Computed values

| Crystal | Space group | System | Theory | Remark | WF [eV] | lab value |
|---|---|---|---|---|---|---|
| indium bismuthide | P4/nmm | (001)-oriented surface, t_film = 4.9 Å | GGA-PBEsol | - | 4.49 | - |
| HfSTe | P6₃mc | atomically thin sheet, 2 ML | PBE+D3(BJ) | - | 5.25 | - |
| BiAs | - | (100) film, about 11 Å thick, with Sb for the outermost As | GGA-PBEsol | - | 4.11 | - |
| PtTe2 | - | (10-10) film, about 14 Å thick | LDA | - | 5.04 | - |
| FeO | P42/mmc | (101) surface, 7.4 Å film | GGA-PBE | not the ground state | 4.59 | FeO (NaCl type, Fm-3m): work function = 3.85 eV |
| ZnPd | - | (101)-oriented film, ~9 Å thick | r²SCAN | - | 4.68 | - |
| Ru₃Re | P6₃/mmc | (0001)-oriented surface, t_film = 4.3 Å | r²SCAN | - | 4.95 | - |
| Ni | Fm-3m | (111) surface, 6.0 Å film | r²SCAN | - | 4.84 | work function = 5.35 eV (fcc, (111) face) |